Formula  Symmetry  Case  Functional  Remark  Result  measured
ThSb2  P4/nmm  +1.5% biaxial strain in the (110) plane  PET-OMat-S (machine-learned potential)  -  mean atomic volume 31 Å³/atom  unstrained ThSb2 (P4/nmm): volume = 28.97 Å³/atom (diffraction)
ScInTe3  P3m1  -  r2SCAN+D3(BJ)  -  lattice parameter a 4.333 Å; lattice constant c 10.66 Å; volumetric mass density 5.201 g/cm^3; average nearest-neighbor distance 2.804 Å  -
orthorhombic ordered Cd0.25Mg0.75S0.5Se0.5  #35  +1.5% isotropic strain within the (001) plane  PET-OMAD-S (machine-learned potential)  -  strain energy per atom 1.419 meV/atom; half-trace of the in-plane stress tensor (compression negative) 0.596 GPa  -
cassiterite (SnO2)  -  at 6 GPa  LDA  -  volumetric mass density 7.188 g/cm^3; average nearest-neighbor distance 2.022 Å; avg. NN distance at the Sn site (4 neighbors) 2.034 Å  SnO2 (tetragonal, P42/mnm) at ambient pressure: density = 7 g/cm³
tetragonal Hf2TiC3  #139  -  PBEsol  -  mean atomic volume 12 Å³/atom  -
tetragonal Ge2Si  #119  -1% isotropic strain within the (001) plane  HSE06@PBE  -  theoretical band-gap energy 0.9 eV  -
tetragonal Ba2ZrPbO6  #123  at 8 GPa  r²SCAN  -  theoretical min. direct gap 2.761 eV  -
ScFeBC  P4mm  -  LDA  -  DOS within ~0.2 eV of EF 0.673 states/eV per atom; spin polarisation of the electronic states near the Fermi level -49.64 %; maximum site-projected spin moment 1.348 μB  -
orthorhombic Co4Pd3Ni  #38  -1% isotropic strain within the (001) plane  WC  -  DOS within ~0.2 eV of EF 0.989 states/eV per atom; spin polarisation of the electronic states near the Fermi level -71.13 %; maximum site-projected spin moment 1.816 μB  -
monoclinic YSc4InN6  #8  [010] axis strained by -4.5%, remaining dimensions unchanged  LDA  -  hole eff. mass (directional harmonic avg.) 0.367 m_e  -
cubic KCaWNbO6  #216  at 10 GPa  LAK  -  DOS within ~0.2 eV of EF 0.227 states/eV per atom  -
cubic GdLaPd4  #216  -2% isotropic strain within the (001) plane  PBEsol  -  maximum site-projected spin moment 6.765 μB; strain energy per atom 7.113 meV/atom; half-trace of the in-plane stress tensor (compression negative) -3.148 GPa  -
rutile GeO2  #136  -  HSE06@PBE  -  theoretical band-gap energy 3.4 eV  band gap = 4.68 eV (rutile)
orthorhombic Hf2TaMoSi4  #25  -  r²SCAN  doubtful: it relaxed to a cell whose proportions differ from the given one's by over 8%  DOS within ~0.2 eV of EF 0.437 states/eV per atom  -
ScBiO3  R3c  -  MACE-MPA-0 (machine-learned potential)  -  ΔHf -2.5 eV/atom  -
theta-Al2O3  #12  uniaxial [001] strain of -1%  PBEsol  -  d_max from O to its first coordination shell 1.997 Å; mean transverse strain ε_trans 0.316 %  -
rhombohedral InGaZnO4  #160  +1% isotropic strain within the (0001) plane  PBEsol  -  strain along the (0001) plane normal -0.977 %  -
cubic ordered Al0.25In0.75N  #215  -  WC  -  theoretical band-gap energy 0.5 eV  -
rhombohedral TiFe3O6  #146  -1% isotropic strain within the (0001) plane  SevenNet-0 (machine-learned potential)  -  strain energy per atom 1.645 meV/atom; half-trace of the in-plane stress tensor (compression negative) -2.456 GPa  -
B2 CsCl  -  +1.5% isotropic strain within the (110) plane  LDA  without LO-TO splitting  highest-frequency Γ mode without LO–TO splitting 114 1/cm  CsCl (Pm-3m): highest zone-centre phonon = 101 cm⁻¹ (film, far-infrared transmission)
tetragonal WTiO4  #115  -  PBEsol  -  ΔHf -2.3 eV/atom  -
L12 Fe3Ga  -  ferromagnetic (111) planes stacked antiferromagnetically  PW91  -  net spin moment 0.0 μB per atom  -
SmLa2Co11  Immm  -  PBE  -  ΔHf 0.0 eV/atom  -
trigonal ordered Ta1.5Nb1.5C2  #156  -  PET-OMAD-S (machine-learned potential)  -  ΔHf -0.4 eV/atom  -